Within r2SCAN meta-GGA, the (001) face of tetragonal Hf₂Ga in I4/mcm, #140 is found to have a surface energy of 2.07 J/m^2. Within r2SCAN meta-GGA, triclinic CaAsP₂ in P1̄, #2 is found to have a ΔHf of -0.69 eV atom⁻¹. Within r2SCAN+rVV10, the (101) face of orthorhombic LiNb₆Cl₁₉ in Pmma, #51 (remark: may be polar) is found to have a surface energy of 0.17 J/m^2. Within derived from G₀W₀@HSE06, triclinic Sn₅S₆ in P1̄, #2 (start: HSE06) is found to have a G0W0 correction to the HSE06 band gap of 0.37 eV. Within r2SCAN+DMFT at 600 K, orthorhombic Gd₃MoO₇ in P2₁2₁2₁, #19 is found to have a magnetic-ion PDOS normalized to the total DOS at the poorer DMFT gap edge (0 when the gap is absent or determined by a wide band) of 72 %. rhombohedral Mn₄Co₈Ga₃Ge in R3̄m, #166 was studied in r2SCAN meta-GGA, where its density equals 8.83 g/cm3, its energy above the convex hull of competing phases equals 1 meV/atom, its crystal binding energy relative to isolated atoms equals 4.18 eV atom⁻¹ and its density of states at the Fermi energy equals 0.53 per eV per atom. Within r2SCAN meta-GGA, monoclinic BaPtI₆ in C2/c, #15 is found to have a B0 of 15 GPa. The (201) face of tetragonal Fe₃Co in P4/mmm, #123 was studied in r2SCAN meta-GGA, where its surface energy equals 2.81 J/m^2. Within r2SCAN meta-GGA, orthorhombic iron uranate in Pbcn, #60 is found to have a magnetic moment of 0.00 μB/atom. The (213) face of tetragonal NiRh₃ in I4/mmm, #139 was studied in r2SCAN meta-GGA, where its surface energy equals 2.43 J/m^2. trigonal AlGeTe₃ in P3̄1m, #162 was studied in G₀W₀@r2SCAN (with r2SCAN's spin-orbit coupling added), where its calculated G0W0+SOC direct band gap equals 1.75 eV and its calculated G₀W₀+SOC gap difference Eg(direct) − Eg(fundamental) equals 0.09 eV. Within r2SCAN meta-GGA, V3Co3Ga2 in R3m is found to have a shear modulus μ of 91 GPa and an elastic modulus of 234 GPa. The (001) face of triclinic Cs₂Li₂SiO₄ in P1̄, #2 was studied in r2SCAN meta-GGA, where its surface energy equals 0.30 J/m^2. The (211) face of zinc-blende cadmium(II) sulfide in F4̄3m, #216 was studied in r2SCAN+rVV10, where its surface energy equals 0.75 J/m^2. BaPtH6 in R-3m was studied in r2SCAN meta-GGA, where its H₂ release energy equals 0.47 eV per molecule and its first-step weight loss due to H₂ release equals 0.60 %. Within r2SCAN+rVV10, the (111̄) face of monoclinic potassium hexaiodotellurate in P2₁/c, #14 is found to have a surface energy of 0.20 J/m^2. Within HSE06 hybrid DFT, corundum-type iridium sesquioxide is found to have a calculated Eg^dir of 2.77 eV. The (121) face of orthorhombic lanthanum indate was studied in r2SCAN meta-GGA, where its ionisation energy equals 6.01 eV. monoclinic ordered CdSiAs₀.₅P₁.₅ in C2, #5 was studied in a photovoltaic cell's simulation (drift-diffusion, with HSE06's gap and AMSET on r2SCAN's bands), where its PCE under a 405 nm laser equals 44.4 %, its fill factor (FF) under a 405 nm laser equals 88 %, its Jsc/Pin (405 nm laser) equals 325 mA/W and its Voc under 405 nm laser irradiation equals 1.56 V. Within r2SCAN+U, monoclinic Li₅Ni₂Fe₅O₁₂ in C2, #5 is found to have a calculated Eg^dir of 2.00 eV. Within r2SCAN meta-GGA, the (212̄) face of monoclinic ZrFe₅Si₃ in P2₁/m, #11 is found to have a workfunction of 4.64 eV. Within HSE06 hybrid DFT, monoclinic manganese(II) tungstate in P2/c, #13 is found to have a volume per atom of 11.6 A^3/atom. As measured, MnWO4 (P2/c) has a volume of 11.58 Å³/atom (diffraction). Within r2SCAN meta-GGA, tetragonal Gd₄Te₇ in P4̄2m, #111 (remark: the magnetic order is undecided) is found to have a magnetic moment of 0.00 μB/atom. Within r2SCAN+rVV10, trigonal Tl₂SnAs₂Se₆ in P3̄, #147 is found to have a density of 6.14 g/cm3, an energy above the convex hull of competing phases of -13 meV/atom and a crystal binding energy relative to isolated atoms of 3.10 eV atom⁻¹.